Calculated properties

GGA-PBE predicts that hexagonal WC [P-6m2] (-1% biaxial strain in the (0001) plane) has a mean atomic volume of 10.4 A^3/atom. When unstrained WC (P-6m2) is measured, the volume is 10.38 Å³/atom (300 K, diffraction).

GGA-PBEsol predicts that In3GaAl2N6 [Cm, No. 8] (-1% strain applied along the [100] axis) has a mean atomic volume of 13.0 A^3/atom.

PET-OMat-S (machine-learned potential) predicts that LaLuAl2O6 [I-42m] (+0.75% biaxial strain in the (001) plane) has a mean atomic volume of 10.7 A^3/atom.

PBE+D3(BJ) predicts that SnPtS4 [P2/m, No. 10] has a mean atomic volume of 20.0 A^3/atom.

DFT-LDA predicts that chalcopyrite CdGeP2 [I-42d] has a mean atomic volume of 21.6 A^3/atom. When it is measured, the volume is 22.15 Å³/atom (diffraction).

GGA-PBEsol gives cubic CsPbBr3 (P = 3 GPa) a mean atomic volume of 36.2 A^3/atom. When CsPbBr3 (Pm-3m) at ambient pressure is measured, the volume is 40.45 Å³/atom (diffraction).

MACE-MPA-0 (machine-learned potential) predicts that Ni2Sn [P63/mmc] (at 10 GPa) has a mean atomic volume of 13.2 A^3/atom.

PET-OMat-S (machine-learned potential) predicts that LiCoPO4 [R-3] (remark: not the ground state) has a mean atomic volume of 11.5 A^3/atom. Experimentally, LiCoPO4 (Pnma) has a volume of 10.09 Å³/atom (298 K, diffraction).

PBEsol+D3(BJ) predicts that Zn5S4Se [I-4m2, No. 119] has a mean atomic volume of 19.7 A^3/atom.

SevenNet-0 (machine-learned potential) gives LiScF4 [R-3m, No. 166] a mean atomic volume of 11.5 A^3/atom.

MACE-MPA-0+D3(BJ) (machine-learned potential) gives Li7Au2N3 [R-3m, No. 166] a mean atomic volume of 11.2 A^3/atom.

GGA-PBE gives Mn5Pt2Pd3 [P2/m, No. 10] a mean atomic volume of 15.2 A^3/atom.

GGA-PBEsol predicts that Ti8CN3 [C222, No. 21] (P = 4 GPa) has a mean atomic volume of 12.2 A^3/atom.

r²SCAN predicts that CuBiF4 [R-3m] has a mean atomic volume of 14.0 A^3/atom.

GGA-PBE gives corundum-type In2O3 [R-3c] a mean atomic volume of 13.2 A^3/atom. As measured, it has a volume of 12.61 Å³/atom (diffraction).

GGA-PBEsol gives Ta2CS [R-3m, No. 166] (biaxial ε∥ = -1.2%, (10-10) plane) a mean atomic volume of 13.3 A^3/atom.